1. cubic BaFeO3 [Pm-3m], +1.2% biaxial strain in the (111) plane: r2SCAN-L magnetic moment 0.74 μB/atom [measured: unstrained BaFeO3 (cubic perovskite, Pm-3m): saturation moment per atom = 0.7 μB (powder, in a saturating field, magnetisation)]
2. Cr2InGaO8 [Imm2], on the lattice of Mo2InGaO8: r2SCAN magnetic moment 0.17 μB/atom
3. orthorhombic Br$_3$Cs$_2$F$_3$KMo [Fmm2]: BEEF-vdW magnetic moment 0.30 μB/atom
4. rhombohedral europium iridium germanide (EuIrGe$_2$) [R$\bar{3}$m]: HSE06 magnetic moment 1.68 μB/atom
5. tetragonal FeRh$_3$Al$_2$ intermetallic [P4/mmm], under uniaxial strain of -1.5% in the [100] direction: r2SCAN magnetic moment 0.73 μB/atom
6. NiO [R-3m]: LDA (VWN) magnetic moment 0.00 μB/atom
7. orthorhombic CdCu$_2$S$_2$Se$_2$V [Fmm2], lattice fixed to that of Cu$_2$CdSnS$_2$Se$_2$: WC magnetic moment 0.12 μB/atom
8. LaIrCo2 [R-3m], on the lattice of LaFeCo2: optPBE-vdW magnetic moment 0.43 μB/atom